Simulation summary

Within PBE+D3(BJ), an isolated sheet of As2Se3 (C2/m) (thickness of 4 layers) is found to have an average distance from each atom to its closest neighbor of 2.534 angstrom, a thickness d from the bottommost to the topmost atom of 25.61 angstrom and an average spacing between adjacent layers of 6.606 angstrom. PtTe2 (11-20) (P-3m1) (slab thickness = 6.1 Å) was studied in PBE, where its work function Φ equals 5.1 eV. Experiment gives PtTe2 (1T, P-3m1) a work function of 4.65 eV (single crystal, (001) face, ultraviolet photoelectron spectroscopy). Within PBE, NbSiC2 (11-20) (R3m) (slab thickness = 6.4 Å) is found to have an average distance from each atom to its closest neighbor of 1.898 angstrom, a z_max − z_min of the slab's atomic positions of 4.856 angstrom and a smallest interatomic separation of 1.811 angstrom. Within PET-OMat-S+D3(BJ) (machine-learned potential), Al substituting for Ga (site 1 of 4) in Ga4Se3S (P3m1) (1 in 16) is found to have a substitution energy E_sub of -0.4 eV. Al2NiCo (100) (P21) (slab thickness = 13.8 Å) was studied in LDA, where its density of electronic states g(E) within roughly 0.2 eV on either side of the Fermi level equals 0.690 states/eV per atom. Within PET-OMat-S (machine-learned potential), Al2Ni2CoTi (Amm2) is found to have a volume per atom of 13 Å³ per atom. ZB InP was studied in PBEsol, where its volume per atom equals 25 Å³ per atom. As measured, it has a volume of 25.03 Å³/atom (diffraction). hexagonal close-packed Pb (0001) (slab thickness = 17.5 Å) was studied in optB88-vdW, where its calculated band-gap energy equals 0.0 eV. Measurements on bulk Pb (phase not stated) find a band gap of 0 eV (a metal, no gap). Within PBE, fcc NiH (110) (slab thickness = 15.8 Å) is found to have a z_max − z_min of the slab's atomic positions of 14.35 angstrom and a smallest interatomic separation of 1.723 angstrom. Within PBE, WCoP (001) (Pnma) (slab thickness = 6.7 Å) is found to have a work function Φ of 4.3 eV. MgCaF4 (P4/mmm) was studied in PBE+D3 (remark: doubtful: the cell and its end members may not have kept one structure), where its energy of mixing ΔE_mix (reference states: CaF2 and MgF2, both in space group Fm-3m) equals 42.42 meV per atom. Within PBE, NbTaYLaO8 (C2) is found to have a volume per atom of 13 Å³ per atom. Within HSE06@PBE, a (010) surface slab of SnCd2O4 (~10 Å thick) is found to have a calculated band-gap energy of 2.0 eV. Al2CuCo (110) (P4/mmm) (slab thickness = 10.2 Å) was studied in r2SCAN (remark: doubtful: it includes the strain energy of another functional's geometry), where its surface energy σ equals 1.8 J m⁻². Within PBEsol, L12 Au3Pt (111) (slab thickness = 4.7 Å) is found to have an average distance from each atom to its closest neighbor of 2.801 angstrom, a z_max − z_min of the slab's atomic positions of 2.498 angstrom and a smallest interatomic separation of 2.801 angstrom. Within PW91, a neutral Sn vacancy in Si2GeSn (Pmm2) (under +2% of biaxial strain in the (001) plane ({001} on the underlying tetragonal axes), 32-atom cell, from the pure elements) (remark: doubtful: it includes the strain energy of another functional's geometry) is found to have an E_form of 2.1 eV. Within PBEsol, Zn4CdTe5 (R3m) (remark: without LO-TO splitting) is found to have a highest phonon wavenumber at q = 0 (without LO–TO splitting) of 197 cm^-1. AuPt3 (111) (Pm-3m) (slab thickness = 6.9 Å) was studied in PBE, where its work function Φ equals 5.7 eV. Within r2SCAN, copper substituting for zinc (site 1 of 3) in Zn3Cd3S5Te (P3m1) (1 out of 9) (remark: doubtful: it includes the strain energy of another functional's geometry) is found to have a substitution energy E_sub of 1.8 eV. Within PW91, TaTiSiGe (Pmmn) is found to have a density of electronic states g(E) within roughly 0.4 eV on either side of the Fermi level of 0.496 states/eV per atom. Within PBEsol, a neutral gold-site vacancy in Au2Y3 (P4/mbm) (30-atom host supercell) is found to have an average outward displacement of the defect's nearest neighbors of 0.010 angstrom and a largest atomic shift in the host crystal of 0.118 angstrom. Within PBEsol, AlIn3Mg2O8 (R-3m) is found to have a volume per atom of 12 Å³ per atom. Within SCAN, Na2Te (I4/mmm) is found to have a volume per atom of 32 Å³ per atom. When Na2Te (Fm-3m) is measured, the volume is 32.42 Å³/atom (diffraction). Within HSE06, AlGaSc2S6 (R3) is found to have a calculated maximum gap around the Fermi energy of 2.527 eV and a calculated E_gap (HOMO-LUMO) of 2.527 eV. ferroelectric NbLiO3 (11-20) (slab thickness = 7.7 Å) was studied in PBE, where its valence band maximum below the vacuum level equals 7.2 eV. Within PBE+D3(BJ), N substituting for S (site 1 of 4) in TaMo3S8 (P-6m2) (3.12% N) is found to have a density of electronic states g(E) within roughly 0.4 eV on either side of the Fermi level of 0.173 states/eV per atom. Within MACE-MPA-0 (machine-learned potential), Cd4CaSrSb4 (C2/m) is found to have a volume per atom of 31 Å³ per atom. Within PBEsol, TiZrO4 (010) (P21/m) (slab thickness = 5.4 Å) is found to have an E_vac − E_CBM of 3.9 eV. In2PSb (11-20) (P3m1) (slab thickness = 6.6 Å) was studied in PET-OMat-S (machine-learned potential), where its surface energy σ equals 0.3 J m⁻². Ni substituting for Rh (9-fold site) in Rh2Al5 (P63/mmc) (1 in 8) was studied in PBE, where its density of electronic states g(E) within roughly 0.4 eV on either side of the Fermi level equals 0.208 states/eV per atom. Cu4NbTi (110) (Amm2) (slab thickness = 3.8 Å) was studied in PET-OMAD-S (machine-learned potential), where its surface energy σ equals 2.0 J m⁻². Within PBEsol, the (110) surface of MoB4 (Immm) (12.6 Å film) is found to have a work function Φ of 5.1 eV.